Computed values

formula & space group & case & lab value & theory & remark & result \\
\hline
Al2CO & P-6m2, no. 187 & neutral vacancy on the carbon sublattice (V_C), 32-atom host supercell & - & DFT-r2SCAN & doubtful: the moment doesn't fit the electron count, so bands are partly filled on this k-mesh & net spin magnetization integrated over the cell 1.125 μ_B; largest atomic spin magnetic moment 0.091 μ_B \\
ZrTiO4 & I41/a, no. 88 & - & - & DFT-PBE & - & volume per atom 11.1 Å^3/atom \\
SnGeSe2 & Pmc21, no. 26 & 2D sheet, 3 monolayers & - & DFT (LDA) & doubtful & valence band maximum below the vacuum level 5.02 eV \\
WSeTe & P63mc, no. 186 & antimony on the selenium site (Sb_Se), substitution level 1/8 & - & SevenNet-0+D3(BJ) (machine-learned potential) & - & substitution energy 1.06 eV \\
L12 ScPd3 (111) & Pm-3m, no. 221 & t_film = 9.1 Å & - & WC & - & electronic density of states near the Fermi level (within about 0.2 eV) 0.685 states/eV per atom \\
Cd2ZnSeTe2 (11-20) & P3m1, no. 156 & t_film = 8.8 Å & - & WC & - & CBM depth below vacuum 3.75 eV \\
Cd4ZnHgSSe5 & P1, no. 1 & - & - & PET-OMat-S+D3(BJ) (machine-learned potential) & - & v_t (polycrystal) 1.626 km/s; elastic Debye temperature θ_D 181.5 K \\
wurtzite GaN & P63mc, no. 186 & cadmium on the gallium site (Cd_Ga), substitution level 1/18 & - & PET-OMat-S (machine-learned potential) & - & substitution energy 3.12 eV \\
tetragonal SrZrO3 & - & - & SrZrO3 (Pnma): volume = 13.79 Å³/atom (diffraction) & DFT-PBE & - & volume per atom 14.2 Å^3/atom \\
O3-type NaCrS2 & R-3m & (11-20) surface, 8.8 Å film & - & DFT-r2SCAN & - & E_surf 0.97 J/m² \\
cubic TiC & - & - & Poisson's ratio = 0.19, longitudinal speed of sound = 10.03 km/s (298 K), transverse speed of sound = 6.1 km/s (ceramic, 96% dense, pulse-echo ultrasonic), Debye temperature = 845 K (calorimetric, per gram-atom basis, average or preferred value, low-temperature heat capacity) & DFT-PBEsol & - & polycrystalline Poisson's ratio ν (Hill average) 0.212; isotropic aggregate V_P 10.21 km/s; v_t (polycrystal) 6.168 km/s; elastic Debye temperature θ_D 945.6 K \\
BAs & P63/mmc, no. 194 & 2D sheet, 4 monolayers & - & rev-vdW-DF2 & - & valence band maximum below the vacuum level 5.15 eV \\
MnSe & P-3m1 & neutral Se vacancy, 36-atom cell, Se-rich & - & DFT (LDA) & doubtful: it includes the strain energy of another functional's geometry & formation energy 3.66 eV \\
1T-LiTiS2 & P-3m1 & - & - & DFT-PBEsol & - & electronic density of states near the Fermi level (within about 0.4 eV) 0.446 states/eV per atom \\
GaS & P63mc, no. 186 & 2D sheet, 1-layer slab & - & DFT (LDA) & - & CBM depth below vacuum 3.81 eV \\
Ag3In2BiO6 (010) & C2/m, no. 12 & t_film = 5.1 Å & - & DFT-PBEsol & - & E_surf 0.88 J/m² \\